First-principles data

We ran r2SCAN on LiHf3Al2 (Fd-3m) and found that its density ρ is 8.91 g/cm³, its energy above the lowest-energy combination of other phases is 141 meV per atom, its E_coh per atom is 4.89 eV per atom and its electronic DOS g(EF) is 0.99 per eV per atom.
We ran r2SCAN on Cu3PO4 (P-3m1) and found that its density ρ is 5.22 g/cm³, its energy above the lowest-energy combination of other phases is 98 meV per atom and its E_coh per atom is 4.56 eV per atom.
We ran r2SCAN on the (100) facet of Sc17Ti4Ta4C21 (P-1) and found that its γ_surf is 2.06 J m⁻².
When MgCdTe2 (I-42d) is calculated with r2SCAN, the shear modulus is 14 GPa and the Young's modulus of elasticity is 37 GPa.
When MgNiAs (F-43m) is calculated with r²SCAN+rVV10, the formation energy is -0.45 eV per atom.
When Ca2Pd3O5 (Cmmm) is calculated with HSE06, the computed minimum direct energy gap is 1.03 eV.
We ran r²SCAN+U on NaNd3CuHf(SO4)4(TeO3)4 (P1) (remark: 4f moments left out; the magnetic order is undecided) and found that its magnetic moment is 0.02 Bohr magnetons per atom.
We ran PBEsol on Ac2GaAlO6 (Fm-3m) and found that its volume is 11.7 Å³ per atom.
When Mo4Co3 (P6/mmm) is calculated with r2SCAN, the formation energy is 0.12 eV per atom.
When Bi2In3O4F7 (P2/c) is calculated with HSE06, the computed minimum direct energy gap is 3.74 eV.
We ran r2SCAN on the (110) surface of Hf3GeSi5 (Cmcm) and found that its γ_surf is 1.49 J m⁻².
We ran r2SCAN on the (01-18) facet of Y2NiBi2 (R3m) (remark: on the second side of (01−18), with the saddle 0.79 eV below the gas) and found that its DFT-r2SCAN reaction barrier for H2 dissociation starting from the free molecule and clean surface is 0 eV.
When YCu3Al4O12 (Im-3) is calculated with r2SCAN, the volume is 9.0 Å³ per atom.
We ran r²SCAN+rVV10 on FeAsO4 (P3_121) and found that its volume is 14.1 Å³ per atom. In experiments on FeAsO4 (P21/c), the volume is 12.36 Å³/atom (diffraction).
We ran r2SCAN on IrPd2Al2Bi (P4/nmm) and found that its formation energy is -0.73 eV per atom.
We ran r2SCAN on B4O3N2 (P31m) and found that its density ρ is 2.20 g/cm³, its energy above the lowest-energy combination of other phases is 24 meV per atom and its E_coh per atom is 6.73 eV per atom.